First-principles data

r²SCAN predicts that AcKTe2 (R-3m) has a r2SCAN high-frequency relative permittivity of 5.24.
Measurements on FeTi (Pm-3m) find a formation enthalpy of -45 kJ/mol (at 298 K, by solution calorimetry). r²SCAN gives FeTi (Pm-3m) a formation enthalpy of -0.23 eV/atom.
r2SCAN+rVV10 gives F7HgSb (Pnma) a density of 4.87 g cm⁻³, an energy above the convex hull of competing phases of 14 meV per atom and a cohesive energy of the solid of 3.30 eV/atom.
r²SCAN gives the (110) facet of Ge2NiPr (Cmcm) (non-spin-polarized) a WF of 3.09 eV.